HfZr2TiN4 in P4mm | PBE | D(E) averaged from about 0.2 eV below to about 0.2 eV above EF 0.379 states/eV per atom
HfNbV2O8 in No. 12, ferromagnetic (110) planes stacked antiferromagnetically | LDA | highest spin moment of any atom 1.118 μ_B | ΔE with respect to the FM-initialized state 92.55 meV per V atom
B1 BeSe | SCAN | volume 14.8 Å³/atom
Nb2WCrN4 in No. 38 | PET-OMat-S (machine-learned potential) | total-energy difference E − E(ordered Fmm2) -1.461 meV atom⁻¹
MoWTe4 in No. 164 | rev-vdW-DF2 | volume 25.4 Å³/atom
Sr2MnVO6 in No. 225 | PBEsol (remark: doubtful) | D(E) averaged from about 0.2 eV below to about 0.2 eV above EF 0.198 states/eV per atom | spin polarization P close to the Fermi level -72.86 % | highest spin moment of any atom 2.225 μ_B
Ga3P2Sb in No. 44 | r2SCAN0 | theoretical VBM–CBM gap 2.22 eV; vs lab value: Ga3P2Sb (alloy, F-43m): band gap 1.7 eV (film, spectroscopic ellipsometry)
HgZn3S4 in No. 6, 4.5 GPa | PBEsol (remark: doubtful) | ε∞ (isotropic average) 6.811 | long-wavelength index of refraction (isotropic average) 2.610